Computed values

When orthorhombic Na13Cd3 [Amm2] is calculated with r2SCAN+rVV10, from the optical spectrum, the ħω_p (Drude) is 3.73 eV.
When orthorhombic Ti3Nb2B6 [Cmmm] is calculated with r2SCAN, from the optical spectrum, the ħω_p (Drude) is 4.21 eV.
We ran r2SCAN, from the optical spectrum on MnVS3 [P21/m] and found that its ħω_p (Drude) is 1.32 eV.
We ran r2SCAN, from the optical spectrum on tetragonal YZr4N4 [I4/m] and found that its ħω_p (Drude) is 4.14 eV.
We ran r2SCAN+rVV10, from the optical spectrum on monoclinic Ba3Rh2In2 [C2/m] and found that its ħω_p (Drude) is 2.32 eV.
When triclinic Fe13Ge2 [P-1] is calculated with r2SCAN, from the optical spectrum, the ħω_p (Drude) is 4.16 eV.
When Nb4Co2N [Fd-3m] is calculated with r2SCAN, from the optical spectrum, the ħω_p (Drude) is 1.54 eV.
We ran r2SCAN, from the optical spectrum on rhombohedral La6Rh3Pd [R3] (wavelength: 633, thickness: 10) and found that its ħω_p (Drude) is 1.59 eV.
When Ni (Fm-3m) is measured, the plasma energy is 4.88 eV (Drude fit by eye to infrared optical constants). When Ni [Fm-3m] is calculated with r2SCAN, from the optical spectrum, the ħω_p (Drude) is 7.79 eV.
We ran r2SCAN, from the optical spectrum on rhombohedral Pd6Te [R-3m] and found that its ħω_p (Drude) is 4.63 eV.
When hexagonal ScPdGe [P-62m] is calculated with r2SCAN, from the optical spectrum, the ħω_p (Drude) is 3.71 eV.
We ran r2SCAN, from the optical spectrum on orthorhombic Ca7Tl2AlO2 [Cmmm] and found that its ħω_p (Drude) is 2.49 eV.
We ran r2SCAN, from the optical spectrum on triclinic NiV11O18 [P1] and found that its ħω_p (Drude) is 0.52 eV.
We ran r2SCAN, from the optical spectrum on Hf8C3N2 [R-3m] and found that its ħω_p (Drude) is 3.04 eV.
When monoclinic U2NiGe2 [C2/m] is calculated with r2SCAN, from the optical spectrum, the ħω_p (Drude) is 1.19 eV.
We ran r2SCAN, from the optical spectrum on hexagonal La6FeSn2 [P-62m] (wavelength: 633, thickness: 10) and found that its ħω_p (Drude) is 1.64 eV.
We ran r2SCAN+rVV10, from the optical spectrum on Pd3Se2 [R32] and found that its ħω_p (Drude) is 3.48 eV.
We ran r2SCAN, from the optical spectrum on monoclinic In2Sn [C2/m] and found that its ħω_p (Drude) is 9.64 eV.
We ran r2SCAN, from the optical spectrum on tetragonal ordered PdIn0.5Al0.5 [P4/mmm] and found that its ħω_p (Drude) is 7.51 eV.
When orthorhombic Rh2ZrSi [Pnma] is calculated with r2SCAN, from the optical spectrum, the ħω_p (Drude) is 2.28 eV.
When monoclinic CrTiTe4 [C2/m] is calculated with r2SCAN, from the optical spectrum, the ħω_p (Drude) is 3.02 eV.
When Ta3WB4 [Amm2] is calculated with r2SCAN, from the optical spectrum, the ħω_p (Drude) is 5.46 eV.
When trigonal LaMg2Bi2 [P-3m1] is calculated with r2SCAN, from the optical spectrum, the ħω_p (Drude) is 3.25 eV.
When monoclinic molybdenum sesquisulfide [P21/m] (wavelength: 555, thickness: 200) is calculated with PBEsol, from the optical spectrum, the ħω_p (Drude) is 2.95 eV.
When cubic SrRhP [P213] (wavelength: 633, thickness: 10) is calculated with r2SCAN, from the optical spectrum, the ħω_p (Drude) is 2.42 eV.
When orthorhombic ordered ThGe0.5Si0.5 [Pmc21] is calculated with r2SCAN, from the optical spectrum, the ħω_p (Drude) is 2.57 eV.
We ran r2SCAN, from the optical spectrum on rhombohedral Sc8C3OS4 [R-3m] and found that its ħω_p (Drude) is 3.74 eV.
When Zr2Te3 [C2/m] is calculated with r2SCAN, from the optical spectrum, the ħω_p (Drude) is 3.27 eV.
We ran r2SCAN, from the optical spectrum on monoclinic Bi4As3S [Pm] and found that its ħω_p (Drude) is 4.62 eV.
We ran r2SCAN, from the optical spectrum on cubic YBi12O20 [I23] and found that its ħω_p (Drude) is 1.17 eV.
We ran r2SCAN, from the optical spectrum on tetragonal FeCo5Al4 [P4/mmm] and found that its ħω_p (Drude) is 3.76 eV.
When TbMn4Al8 [I4/mmm] is calculated with r2SCAN, from the optical spectrum, the ħω_p (Drude) is 2.65 eV.